{"compound": "fcc silver", "method": "SCAN", "average volume per atom [Å³ per atom]": 17.0, "experiment": "volume = 17.06 Å³/atom (diffraction)"}
{"compound": "Li₂Rb₂SeS", "space_group": "Pmm2, no. 25", "system": "3/3 superlattice", "method": "DFT-PBEsol", "conduction-band effective mass [m₀]": 0.28}
{"compound": "InGa2N2Sb", "space_group": "Imm2", "method": "DFT-PBEsol", "E_form [eV per atom]": -0.14}
{"compound": "Ni₂PtRuSi₄", "space_group": "Pm, no. 6", "system": "2/2 superlattice", "method": "PET-OMat-S (machine-learned potential)", "E_form [eV per atom]": -0.54}
{"compound": "fcc platinum", "method": "RPBE", "average DOS within approximately ±0.4 eV of the Fermi level [states/eV per atom]": 1.556, "orientationally averaged unscreened plasma frequency [eV]": 8.449, "orientation-averaged ρλ product [10⁻¹⁶ Ω m²]": 3.611, "experiment": "plasma energy = 6.6 eV (300 K, infrared Drude fit)"}
{"compound": "ZnMgCd₂S₂Se₂", "space_group": "P3m1, no. 156", "system": "1/1 superlattice", "method": "MACE-MPA-0 (machine-learned potential)", "bulk modulus K [GPa]": 49}
{"compound": "WTaSe₂S₂", "space_group": "P6̄m2, no. 187", "system": "2/2 superlattice", "method": "rev-vdW-DF2", "average volume per atom [Å³ per atom]": 19.9}
{"compound": "InAlCu₂O₄", "space_group": "P3m1, no. 156", "system": "1/1 superlattice", "method": "DFT (LDA)", "remark": "doubtful: the run may have ended in a false, metastable or unconverged electronic or spin state", "magnetic moment per atom [μB/atom]": 0.14}
{"compound": "AlGaScBP₄", "space_group": "Pm, no. 6", "system": "1/1 superlattice", "method": "RPBE", "average volume per atom [Å³ per atom]": 19.8}
{"compound": "Ni₂Co₄FeMn", "space_group": "P3m1, no. 156", "system": "1/1 superlattice", "method": "DFT-r2SCAN", "magnetic moment per atom [μB/atom]": 1.80}
{"compound": "Al₂Ru₄NbTi", "space_group": "P4/mmm, no. 123", "system": "2/2 superlattice", "method": "revPBE", "remark": "doubtful: it includes the strain energy of another functional's geometry", "E_form [eV per atom]": -0.65}
{"compound": "ZnAl2S4", "system": "sheet", "method": "PBE+D3(BJ)", "calculated energy gap [eV]": 0.00}